DFT results

Ba2ZnF6 in P-3m1, #164, +0.75% axial strain in the [0001] direction | r²SCAN | mean atomic volume 14.5 A^3/atom
Al4GaPAs4 in R3m | r²SCAN | harmonic mean of the directional hole effective masses 0.247 m₀ | VRH shear modulus G 46.88 GPa | E_VRH 117.2 GPa | stiffness matrix element C11 149.4 GPa | stiffness matrix element C12 47.17 GPa
Sc2HfGa in P4/mmm, #123 | HSE06 | density of states N(E) averaged over approximately E_F ± 0.2 eV 0.692 states/eV per atom | avg. Fermi velocity v_F 3.846 10⁵ m/s | VRH shear modulus G 53.32 GPa | E_VRH 131.7 GPa | stiffness matrix element C11 152.9 GPa | stiffness matrix element C12 25.28 GPa
AuNiTe2 in R-3m, #166 | r2SCAN+rVV10 | E_form -0.06 eV per atom
SiS2 in Ibam, #72, under 6 GPa pressure | r2SCAN+D3(BJ) | mean atomic volume 19.6 A^3/atom; vs experiment: SiS2 (I-42d) at ambient pressure: volume 21.34 Å³/atom (diffraction)
Cs2VMnF6 in Fm-3m | r²SCAN (remark: doubtful: two programs disagree under PBEsol) | m_e* 8.56 m₀
NbV3Au3 in P6mm, #183 | r²SCAN (remark: not the ground state; doubtful) | density of states N(E) averaged over approximately E_F ± 0.4 eV 1.239 states/eV per atom | highest Gamma-point phonon wavenumber of the calculated cell 290.4 cm^-1
W3MoAl2C2 in P3m1 | optB88-vdW (remark: doubtful: it includes the strain energy of another functional's geometry) | E_form -0.06 eV per atom
Be2CdZnTe2Se2 in Pmm2, #25 | r²SCAN | lowest optical phonon frequency at Γ (imaginary shown as negative) 54.86 cm^-1 | relative permittivity ε_r (electronic contribution, averaged over directions) 6.764 | static refractive index n(0) averaged over directions 2.601
Cs3AuI2 in I4/mmm, #139 | r2SCAN+rVV10 | mean atomic volume 53.3 A^3/atom
HfIrGe2 in P4/nmm, #129 | PET-OMat-S (machine-learned potential) | lowest optical phonon frequency at Γ (imaginary shown as negative) 66.09 cm^-1
FrRb2Ag3As2 in R-3m, #166, in the FrRb2Ag3Sb2 lattice | HSE06 | calculated lowest direct bandgap 1.971 eV
RaPbWO6 in P312 | r²SCAN (remark: doubtful) | harmonic mean of the directional hole effective masses 2.192 m₀
Rb3SeO4H in P-43m, #215, in the Cs3SeO4H lattice | HSE06+BSE | binding energy of the lowest zero-momentum exciton 2.082 eV | photon energy of the first optically allowed exciton resonance 3.302 eV
Pb5C4Ge in Cm, #8 | SG4 (remark: doubtful: it includes the strain energy of another functional's geometry) | E_form 1.33 eV per atom
MgZnY in P-62m | revTPSS | mean atomic volume 22.8 A^3/atom
NbW2C2N in Amm2 | PET-OMAD-S (machine-learned potential) | E_form -0.50 eV per atom
CrCuSi2Te6 in R3 | LDA | density of states N(E) averaged over approximately E_F ± 0.4 eV 0.524 states/eV per atom | spin polarization near the Fermi level 3.32 % | maximum atom-resolved spin moment 2.687 μ_B
chalcopyrite ZnGeP2 in I-42d, #122, +1% (110) biaxial strain, out-of-plane dimension fixed | PBEsol | elastic strain energy 2.466 meV per atom | ⟨σ_∥⟩ (tension positive) 1.964 GPa
BeZnS2 in I-42d, #122 | HSE06+BSE | refractive index at 589 nm including excitonic effects 2.527
Cu5In in C2/m, #12, (001)-plane biaxial strain: +1.5% | r²SCAN | first-shell Cu bond distance (max.) 2.965 Å | relative change in the (001) interplanar spacing -1.246 %
Cs2ZnCl4 in I4/mmm, #139 | r2SCAN+D3(BJ)-ATM | mean atomic volume 30.5 A^3/atom
La2YO3 in P-3m1, #164, +2.4% (0001) biaxial strain, out-of-plane dimension fixed | r²SCAN | lowest optical phonon frequency at Γ (imaginary shown as negative) 98.75 cm^-1
AuAgIn3Sn in Pmm2, #25 | HSE06 | B_0 59 GPa